Calculated properties

Task: estimate the LDA result for the (110) surface of MnGa2O4 (C2/m) (8.6 Å film) (remark: not the ground state).
Answer: largest spin moment on one atom 4.738 μB

Task: estimate the r2SCAN result for a neutral Sb vacancy in Ga4P3Sb (I-42m) (32-atom cell).
Answer: largest spin moment on one atom 0.069 μB

Q: What does r2SCAN+rVV10 give for MnTeMoO6 (P21212) (remark: not the ground state)?
A: The largest spin moment on one atom is 4.337 μB.

Q: What does r2SCAN+rVV10 give for Co substituting for Mn (site 4 of 4) in HfTa3Mn8 (P3m1) (12.5% Co)?
A: The largest spin moment on one atom is 2.625 μB.

Q: What does HISS give for V3SrO8(110) surface (C2/m) (14.0 Å thick film)?
A: The largest spin moment on one atom is 0.840 μB.

Task: estimate the HSE06+D3(BJ) result for a two-dimensional (2D) nanosheet of VHf2Se3Te3 (Cm) (1 ML).
Answer: largest spin moment on one atom 1.843 μB

Task: estimate the HSE06 result for AlVO3(100) surface (P21/m) (9.8 Å thick film) (remark: not the ground state).
Answer: largest spin moment on one atom 1.686 μB

Q: What does HSEsol give for CuC4N6 (P42/mnm)?
A: The largest spin moment on one atom is 0.759 μB and the median energy of the optical transitions is 9.309 eV.
When CuC4N6 (Pnnm) is measured, the ordered moment is 1.05 μB (powder, for Cu).

Q: What does HISS give for a neutral Ni vacancy in MgPt2Ni (P4/mmm) (32-atom cell)?
A: The largest spin moment on one atom is 1.517 μB.

Task: estimate the SOGGA result for Ni4Fe5Mn(110) surface (P4mm) (6.9 Å thick film).
Answer: largest spin moment on one atom 3.796 μB

Q: What does HISS give for a two-dimensional (2D) nanosheet of HMnCl3 (P-1) (2-layer) (remark: not the ground state)?
A: The largest spin moment on one atom is 4.621 μB.

Q: What does LDA+U give for MnBaF4(010) surface (Cmc21) (7.5 Å thick film) (remark: not the ground state)?
A: The largest spin moment on one atom is 4.641 μB.

Q: What does rev-vdW-DF2 give for a two-dimensional (2D) nanosheet of VOF2 (Imm2) (3-layer)?
A: The largest spin moment on one atom is 1.026 μB.

Task: estimate the r2SCAN result for MnKCl3(010) surface (P21/m) (7.8 Å thick film) (remark: not the ground state).
Answer: largest spin moment on one atom 4.463 μB

Task: estimate the PBEsol+SOC result for VCsSe2(001) surface (C2/c) (5.3 Å thick film).
Answer: largest spin moment on one atom 1.886 μB and largest orbital moment on one atom, in size 0.036 μB

Q: What does HISS give for MnCs2F2Cl4 (I4/mmm)?
A: The largest spin moment on one atom is 2.909 μB.

Q: What does r2SCAN+D3(BJ) give for a two-dimensional (2D) nanosheet of Sn2VS5Se (Cm) (1 ML)?
A: The largest spin moment on one atom is 1.215 μB.

Task: estimate the PBEsol result for Fe5Si (P-3m1).
Answer: largest spin moment on one atom 2.374 μB

Q: What does PBEsol give for Nb substituting for Si in Si2N2O (Cmc21) (1 in 16) (remark: doubtful: two programs disagree under PBEsol)?
A: The largest spin moment on one atom is 0.447 μB.

Q: What does MS1 give for a Bi_Ca center (site 3 of 3) in Gd4Ca3O9 (R3) (on 1 of 6 sublattice sites) (remark: doubtful)?
A: The largest spin moment on one atom is 6.833 μB.

Q: What does HISS give for MnY2AsO8(100) surface (I-4m2) (10.6 Å thick film)?
A: The largest spin moment on one atom is 1.663 μB.

Task: estimate the HSE12s result for rutile VO2(110) surface (9.6 Å thick film).
Answer: largest spin moment on one atom 1.467 μB

Q: What does SOGGA give for a two-dimensional (2D) nanosheet of CuB2C8N8 (C2/m) (2-layer)?
A: The largest spin moment on one atom is 0.663 μB.

Q: What does HSE06 give for a W_Si center (4-fold site) in benitoite-type BaSi4O9 (on 1 of 8 sublattice sites) (remark: doubtful)?
A: The largest spin moment on one atom is 0.973 μB.